DFT results

formula	symmetry	theory	volume per atom [Å³/atom]	experiment
Ca2 O5 Sc2	P-1	r²SCAN	13.4	-
CrSiTeO7	P1	r2SCAN+rVV10	12.2	-
Cu1 Ir1 O3	P2/m	r²SCAN	11.2	-
F1 O1 Rh1	Pnma	r²SCAN	11.3	-
As3 Sc1 W1	I4/mmm	r2SCAN+rVV10	21.1	-
F2 Li2 O4 P1 V1	P2_1/c	r2SCAN+U	11.0	-
rhombohedral Bi2Se3	R-3m	r2SCAN+rVV10	29.1	volume 28.38 Å³/atom (diffraction)
Ni4 Pd4 Te1	I4/mmm	r²SCAN	13.9	-
Ni2Pt3	C2/m	r²SCAN	13.6	-
Ni2 O4 Pt1	Imma	r2SCAN+U	11.0	-
Mo1 Se4	P4/mmm	r2SCAN+rVV10	21.6	-
Cu1 O6 Sb1 Ti2	Cm	r2SCAN+rVV10	13.0	-
In1 O4 Rh1 Sr1	Pmc2_1	r²SCAN	12.4	-
C4 Cr1 Sc3	Immm	r²SCAN	11.5	-
Fe1 La2 Rh1 Te6	P2_1/c	r2SCAN+rVV10	28.0	-
Ni6MnFe2Si3O16	R3m	HSE06	9.7	-
Ir2 O7 Sn1	P2_1/c	HSE06+D3	11.3	-
O4 Pb3 Ti1	R3m	r2SCAN+U+rVV10	17.7	-
zinc-blende FeAs	-	r²SCAN	21.1	FeAs (Pnma): volume 13.81 Å³/atom (diffraction)
La2 O4 Si1	Pm	r²SCAN	15.7	-
Ga2 Ir1 Os1 Th3	Imm2	r²SCAN	23.1	-
Al1 Co4 Mn3	Im-3m	r²SCAN	11.4	-
Na1 O3 Ru1	R-3	HSE06	12.3	-
B4 Mn1 W2	Immm	r²SCAN	9.5	-